LAK run on CsMoH3 (space group #221) finished: magnetic moment = 0.8 μB per atom
MEAM (force field) run on L10 NiFe (space group P4/mmm), +1.2% biaxial strain in the (001) plane finished: energy relative to the unstrained cell = 3.414 meV/atom, mean in-plane stress, positive in tension = 3.824 GPa
MACE-MPA-0 (machine-learned potential) run on Ta3TiVC5 (space group #107), uniaxial strain ε = +1.5% along [001] finished: energy relative to the unstrained cell = 4.489 meV/atom, uniaxial stress, positive in tension = 8.819 GPa
LDA run on ZnSiSb2 (space group R3m) finished: density of states within about 0.2 eV of the Fermi level = 0.233 states/eV per atom, mean Fermi velocity = 4.635 10⁵ m/s
WC run on AuCoAs2 (space group #164), biaxial ε∥ = +3%, (10-10) plane finished: volume = 17 Å³ per atom
PBEsol run on Mg2CdZnO4 (space group P4/mmm) finished: formation energy = -1.9 eV per atom
PBE run on Pt3SSe3Te2 (space group #156), biaxial ε∥ = +0.5%, (0001) plane finished: calculated band gap = 0.0 eV
PET-OMat-S (machine-learned potential) run on Nb2CN (space group #164), biaxial ε∥ = -1%, (0001) plane finished: lowest optical phonon at the zone centre (negative if imaginary) = 170.4 cm⁻¹
PBEsol run on HgGa2S4 (space group Aem2) (remark: doubtful) finished: mean distance to the nearest neighbour = 2.301 Å
rev-vdW-DF2 run on GaPbTe (space group R-3m), -0.5% biaxial strain in the (0001) plane finished: density of states within about 0.2 eV of the Fermi level = 0.527 states/eV per atom, energy relative to the unstrained cell = 0.303 meV/atom, mean in-plane stress, positive in tension = -0.322 GPa
r²SCAN+rVV10 run on h-BN (space group P63/mmc), +3.6% uniaxial strain along [1-100] finished: volume = 9 Å³ per atom; vs experiment: unstrained BN (P63/mmc): volume = 9.04 Å³/atom (diffraction)
PBEsol run on K3NaCr2O8 (space group #164), uniaxial strain ε = +1% along [0001] (remark: doubtful) finished: electron effective mass = 4.87 electron masses
PBEsol run on CHf3O8 (space group #160) finished: density = 4.037 g/cm³, mean distance to the nearest neighbour = 1.688 Å, lattice constant a = 5.676 Å, lattice constant c = 29.88 Å, mean distance from the Hf site to its 4 nearest neighbours = 1.928 Å
PBEsol+D3(BJ) run on alpha-HgI2 (space group P42/nmc) finished: hole mass (harmonic mean over directions) = 0.334 m_e; vs experiment: HgI2 (phase not stated): hole mass = 1.03 m_e (single crystal, in the basal plane, 1.2 K, cyclotron resonance)
PBE run on Mg2HfGeO6 (space group #146) finished: calculated band gap = 3.8 eV
r2SCAN run on Ni8Ge3Si (space group Pmm2), -0.75% uniaxial strain along [010] finished: volume = 11 Å³ per atom
PBEsol run on Ta2W2MoN5 (space group P3m1), +2.4% biaxial strain in the (0001) plane, other dimensions held finished: mean in-plane stress, positive in tension = 18.34 GPa
HSE06@PBE run on Ga5P2As3 (space group #44), uniaxial strain ε = -2% along [010] finished: calculated band gap = 1.8 eV; vs experiment: unstrained GaAs0.6P0.4 (alloy, F-43m): band gap = 1.91 eV (300 K)
PET-MAD-S 1.6 (machine-learned potential) run on SnPtSe4, two-dimensional structure, biaxially strained in plane by +2.25% finished: energy relative to the unstrained cell = 11.11 meV/atom, mean in-plane stress, positive in tension = 1.827 N/m
PBE run on Zr2HfCN2 (space group #139) finished: formation energy = -1.5 eV per atom
GFN1-xTB (tight binding) run on WMoS4, two-dimensional structure, biaxially strained in plane by +2% finished: calculated smallest direct gap = 1.490 eV
WC run on Au2Se3 (space group #43) finished: calculated band gap = 0.0 eV
PET-OMat-S (machine-learned potential) run on MnFe2 (space group #69) finished: bulk modulus = 168 GPa
PBEsol run on BaSrOSe (space group #123), at 4 GPa finished: volume = 25 Å³ per atom
PBEsol run on SrTl (space group #221) finished: density of states within about 0.2 eV of the Fermi level = 0.580 states/eV per atom, mean Fermi velocity = 7.633 10⁵ m/s, Drude plasma energy (mean over directions) = 5.504 eV, resistivity times mean free path, ρλ (mean over directions) = 13.69 10⁻¹⁶ Ω m²
PET-OMat-S (machine-learned potential) run on Eu2HgBi (space group Fm-3m) finished: volume = 32 Å³ per atom
PBEsol run on In2PAs (space group #166) finished: lowest optical phonon at the zone centre (negative if imaginary) = 97.54 cm⁻¹
LDA run on WVS2Se2 (space group #156) finished: magnetic moment = 0.0 μB per atom
PBE run on PbFe2TiO6 (space group R3) (remark: doubtful) finished: hole mass (harmonic mean over directions) = 1.977 m_e
PBE run on Cd2SnO4 (space group #55) finished: density = 7.264 g/cm³, mean distance to the nearest neighbour = 2.162 Å, lattice constant a = 5.661 Å, lattice constant c = 3.248 Å, mean distance from the Cd site to its 6 nearest neighbours = 2.380 Å; vs experiment: a = 5.546, b = 9.888, c = 3.193 Å (diffraction, on the paper's own axes)
r²SCAN+rVV10 run on Li2TaNbO6 (space group #146) finished: calculated smallest direct gap = 3.966 eV
PBE+D3(BJ) run on 1T-SnSe2, under uniaxial strain of -2.25% in the [0001] direction, other dimensions fixed finished: energy relative to the unstrained cell = 1.459 meV/atom, uniaxial stress, positive in tension = -0.810 GPa